Simulation summary

[LDA] SnGe in P63mc: formation energy from the elements = 0.04 eV per atom
[MACE-MPA-0 (machine-learned potential)] trigonal ZrTa2C2Si in P-3m1 (remark: without LO-TO splitting): highest Γ-point phonon frequency = 498 1/cm
[r²SCAN+rVV10] rhombohedral GeSb2STe3 in R3m (remark: doubtful: it includes the strain energy of another functional's geometry): formation energy from the elements = -0.12 eV per atom
[PBE] rhombohedral Al2NP in R-3m: elastic stiffness c13 = 92.52 GPa, elastic stiffness c33 = 310.7 GPa, elastic stiffness c44 = 72.09 GPa, free-carrier plasma energy averaged over all directions = 5.670 eV, basal-plane Drude plasma energy ħω_p = 6.142 eV, Drude plasma energy ħω_p along the c axis = 4.585 eV
[PBE] tetragonal MnFeSe2 in P-4m2: density of states within about 0.2 eV of the Fermi energy = 0.751 states/eV per atom, average vF = 2.731 10⁵ m/s, spin polarisation near the Fermi level = 11.84 %, maximum site-projected spin moment = 1.881 Bohr magnetons
[PBE0@PBE] monoclinic YGa5N6 in Cm: calculated VBM–CBM gap = 3.48 eV
[RPBE] BaCu3Ga4 in P4/mmm: density of states within about 0.2 eV of the Fermi energy = 0.455 states/eV per atom
[PBE] hexagonal LaMn2C in P6222: maximum site-projected spin moment = 2.520 Bohr magnetons
[PBEsol] monoclinic Nb2MoVO8 in Pm, +1% strain applied along the [100] axis: net spin moment = 0.14 μ_B/atom
[LDA] tetragonal BaCoHfO4 in I4mm: net spin moment = 0.21 μ_B/atom
[PBE] monoclinic Fe3P2O10 in C2/m, +1% strain applied along the [100] axis: a-axis length = 13.76 Å, cell parameter along the b axis = 5.241 Å, c-axis length = 5.163 Å, density = 3.700 g/cm3, average nearest-neighbor distance ⟨dNN⟩ = 1.655 Å, shortest Fe nearest-neighbour distance = 1.863 Å
[BKS (force field)] low cristobalite (SiO2): structural energy difference relative to the C2/c form = 103.8 meV per atom
[CHGNet 0.3.0 (machine-learned potential)] tetragonal HfO2, -1% (001) biaxial strain (remark: without LO-TO splitting): highest Γ-point phonon frequency = 657 1/cm [measured: unstrained HfO2 (P21/c): highest zone-centre phonon 773 cm⁻¹ (Raman scattering)]
[PBEsol] orthorhombic PtNiGe2 in Pmn21, +0.5% (001) biaxial strain: density of states within about 0.2 eV of the Fermi energy = 0.312 states/eV per atom, total energy per atom referenced to zero strain = 0.375 meV per atom, average in-plane stress (σxx + σyy)/2 (tensile > 0) = 1.044 GPa
[HSE06@PBE] monoclinic SnSi3CGe3 in Cm (remark: doubtful: the step to a band edge, which was taken from another method's bands, may not hold here): calculated VBM–CBM gap = 0.42 eV
[PBEsol] ZrSiO4 in Imm2: density = 2.121 g/cm3, average nearest-neighbor distance ⟨dNN⟩ = 1.706 Å, a-axis length = 5.872 Å, cell parameter along the b axis = 9.999 Å, c-axis length = 9.779 Å, mean bond length between the Zr site and its 4 nearest neighbours = 1.947 Å [measured: ZrSiO4 (zircon, I41/amd): density 4.6 g/cm³ (298 K)]
[LDA] tetragonal InAl2NSb2 in I-4m2: formation energy from the elements = -0.14 eV per atom
[HSE06] tetragonal ordered Hf0.5Zr0.5O2 in P-4m2, +2.4% (001) biaxial strain: calculated VBM–CBM gap = 5.42 eV
[HSE06@PBE] orthorhombic Ta2O5 in Pmmn: calculated VBM–CBM gap = 4.00 eV [measured: Ta2O5 (Amm2): band gap 4.0 eV (powder, diffuse reflectance)]
[PBE] tetragonal Ba2ZrSnO6 in P4/mmm, -1.2% (001) biaxial strain: average in-plane stress (σxx + σyy)/2 (tensile > 0) = -3.838 GPa
[PBE] trigonal ordered Ge0.875Si0.125 in P3m1, +1% (0001) biaxial strain, out-of-plane dimension fixed: average nearest-neighbor distance ⟨dNN⟩ = 2.480 Å, shortest Ge nearest-neighbour distance = 2.431 Å, maximum first-shell bond length around germanium = 2.523 Å
[HSE06@PBE] monoclinic ordered Sn1.5GeSi0.5N4 in Pm, -1.5% strain applied along the [100] axis: calculated VBM–CBM gap = 2.01 eV
[PBE] orthorhombic YTlOSe in Pmm2, +1.6% (010) biaxial strain, out-of-plane dimension fixed (remark: doubtful): shortest Tl nearest-neighbour distance = 3.026 Å, maximum first-shell bond length around thallium = 3.041 Å
[PBE+U] Cs2Co3ZrF12 in R-3m: a-axis length = 7.519 Å, c-axis length = 19.61 Å